Computed values

When Ru (P63/mmc) is measured, the volume is 13.55 Å³/atom (diffraction). When body-centered cubic elemental ruthenium is calculated with EAM (force field), the volume is 13.4 Å3/atom.
When Au7Zn (Fm-3m) is calculated with PET-OMAD-S (machine-learned potential), the isotropic aggregate V$_P$ is 3.200 km s⁻¹, the transverse wave speed c$_T$ in a polycrystalline solid is 1.073 km s⁻¹ and the θ$_D$ from the mean sound velocity is 142.4 K.